Computed values

HSE06+D3(BJ) predicts that titanium triselenide (TiSe3) [P21/m] (shear strain of +2.4% between the [010] and [100] directions) has a theoretical electronic band gap of 0.46 eV.

MACE-MPA-0 (machine-learned potential) predicts that NiSn4 [I4/mmm] (under biaxial strain of -1.2% in the (001) plane) has an E(ε) − E(0) of 3.201 meV/atom and an average in-plane stress (tensile positive) of -1.810 GPa.

r2SCAN meta-GGA predicts that lead aluminate (PbAl2O4) [P6322] has a conduction-band effective mass of 0.90 mₑ.

DFT (PBEsol) gives GdSnS [P4/nmm] a ΔHf of -1.15 eV/atom.

DFT (PBEsol) gives Nb3Ru6MnFe2 [Immm] a volume per atom of 14.2 Å3/atom.

HSE06+D3 predicts that NOClF4 [I4cm] (external pressure of 3 GPa) has a theoretical electronic band gap of 3.89 eV.

vdW-DF3-opt2 predicts that HgZnSTe [I212121] (uniaxially strained by +1.5% along [001], zero transverse strain) has an E(ε) − E(0) of 0.926 meV/atom and a σ (uniaxial, tension positive) of 0.979 GPa.

DFT (PBEsol) predicts that LaMnSbO6 [P312] has a GH of 57.38 GPa, a Young's modulus (Voigt–Reuss–Hill average) of 152.5 GPa, an elastic stiffness c11 of 261.4 GPa, an elastic stiffness c12 of 130.1 GPa, an elastic stiffness c13 of 100.5 GPa and an elastic stiffness c33 of 182.3 GPa.

DFT (PBEsol) predicts that TiZn [P4/nmm] (on the lattice of TiAg) has a mean density of states in a window of roughly ±0.2 eV centred on EF of 0.877 states/eV per atom.

DFT (PBEsol) predicts that Ca2Pb3Bi2O2 [P-4m2] has a bulk modulus K of 53 GPa.

DFT-LDA predicts that FeB-type titanium monosilicide (+1% biaxial strain in (001), no Poisson relaxation) has a mean density of states in a window of roughly ±0.2 eV centred on EF of 0.322 states/eV per atom.

r2SCAN meta-GGA gives Ga4SbPBi2 [I-4] a theoretical electronic band gap of 0.00 eV.

SCAN predicts that Rb3AuI4 [Cmmm] has a theoretical electronic band gap of 2.65 eV.

HSE06 hybrid DFT predicts that chalcopyrite zinc germanium arsenide [I-42d] (uniaxially strained by -3% along [100]) has a lowest optical phonon frequency at Γ (imaginary shown as negative) of 72.67 1/cm.

DFT (PBEsol) predicts that Zr4SnC2As [P-6m2] (remark: doubtful: the average over energy may be far from the value at the Fermi level itself, and can even change the other way) has a mean density of states in a window of roughly ±0.2 eV centred on EF of 0.294 states/eV per atom.

MACE-MPA-0 (machine-learned potential) predicts that BaSrZnB2O6 [Cm] has a lowest optical phonon frequency at Γ (imaginary shown as negative) of 78.08 1/cm.

optB88-vdW predicts that Y2Si3 [Imm2] has a volume per atom of 21.4 Å3/atom.

optB88-vdW gives TiSSe [P-3m1] a mean density of states in a window of roughly ±0.2 eV centred on EF of 0.238 states/eV per atom.

r2SCAN meta-GGA predicts that ordered Ba0.5Sr0.5F [R-3m] (under biaxial strain of +3% in the (0001) plane) has an a of 4.582 Å, a lattice constant c of 19.48 Å, a ρ of 3.698 g/cm^3, a mean nearest-neighbour distance of 2.506 Å, a minimum first-shell distance around Ba of 2.772 Å and a maximum first-shell bond length around barium of 2.772 Å.

r2SCAN meta-GGA predicts that L12 Pt3Cd (same cell size and shape as Pt3In) has a lowest optical phonon frequency at Γ (imaginary shown as negative) of 109.0 1/cm, an electron-phonon interaction constant lambda of 0.488 and an electronic mean free path ℓ at room temperature of 6.379 nm.

r²SCAN+rVV10 predicts that dinickel germanide (Ni2Ge) [P63/mmc] (under biaxial strain of +1% in the (11-20) plane) has a mean density of states in a window of roughly ±0.2 eV centred on EF of 0.587 states/eV per atom, an E(ε) − E(0) of 1.833 meV/atom and an average in-plane stress (tensile positive) of 2.322 GPa.

DFT (PBEsol) predicts that Rb2Po [I4/mmm] has a low-frequency dielectric constant of 6.3.

DFT-LDA predicts that rhombohedral Bi2Te3 [R-3m] (at 3 GPa) has a volume per atom of 31.0 Å3/atom. Measurements on Bi2Te3 (R-3m) at ambient pressure find a volume of 33.95 Å³/atom (diffraction).

r2SCAN meta-GGA gives InAl3P4 [R3m] a lowest optical phonon frequency at Γ (imaginary shown as negative) of 60.85 1/cm, a direction-averaged lattice contribution to the thermal conductivity at room temperature of 38.00 W/(m K), a κL (⊥ c, 300 K) of 49.03 W/(m K) and a lattice thermal conductivity (κxx + κyy + κzz)/3 at room temperature with one isotope per element of 38.09 W/(m K).

DFT (PBEsol) predicts that Ag6Au2TeSe3 [R3] has a longitudinal acoustic velocity (polycrystalline average) of 3.035 km/s, a polycrystalline transverse sound velocity of 1.125 km/s and a Debye temperature ΘD from the average sound velocity of 135.6 K.

r2SCAN meta-GGA predicts that strontium trisulfide (SrS3) [P-421m] has a volume per atom of 22.6 Å3/atom.

HSE06 hybrid DFT predicts that hafnium diselenide (HfSe2) [R-3m] has a theoretical lowest direct band-gap energy E_dir of 2.229 eV. Experiment gives HfSe2 (1T, P-3m1) a smallest direct gap of 2.02 eV (reflectivity).

B1WC predicts that CdB2SiO6 [R-3] has a theoretical electronic band gap of 5.83 eV.

HSEsol+SOC gives Ag2Ge4Sb5As [Cm] a mean density of states in a window of roughly ±0.4 eV centred on EF of 0.115 states/eV per atom.

HSEsol predicts that SrNiZnAl2 [I4mm] (on the lattice of SrPtZnAl2) has a mean density of states in a window of roughly ±0.2 eV centred on EF of 0.479 states/eV per atom.

SCAN+rVV10 gives Cd5SSeTe3 [R3m] a theoretical lowest direct band-gap energy E_dir of 0.441 eV.

DFT-LDA gives ordered W0.75Mo0.25 [Pm-3n] a volume per atom of 15.5 Å3/atom.